According to GGA-PBEsol, tetragonal RhCu4 (space group I4/mmm, #139) has a basal-plane ρλ of 6.261 10⁻¹⁶ Ω m², a ρλ along the c-axis of 10.80 10⁻¹⁶ Ω m², a Poisson's ratio from the Hill-averaged bulk and shear moduli of 0.353, an isotropic aggregate V_P of 5.190 km/s, a polycrystalline transverse sound velocity of 2.472 km/s and a θ_D from the mean sound velocity of 363.0 K. According to SevenNet-0 (machine-learned potential), Fe3Al2Si (space group P4/mmm) has a softest optical mode frequency at q = 0 (negative if unstable) of 100.8 cm⁻¹. At the r2SCAN+D3(BJ) level, orthorhombic InNbO4 (space group Pnc2, #30) (biaxial ε_∥ = +2.4%, (001) plane) (remark: without LO-TO splitting) shows a highest-frequency Γ mode without LO–TO splitting of 821 cm⁻¹. Measurements on unstrained InNbO4 (P2/c) find a highest zone-centre phonon of 817 cm⁻¹ (powder, Raman spectroscopy). According to r²SCAN, trigonal HfMo3C2N2 (space group P3m1, #156) has a cell volume per atom of 10.7 A^3/atom.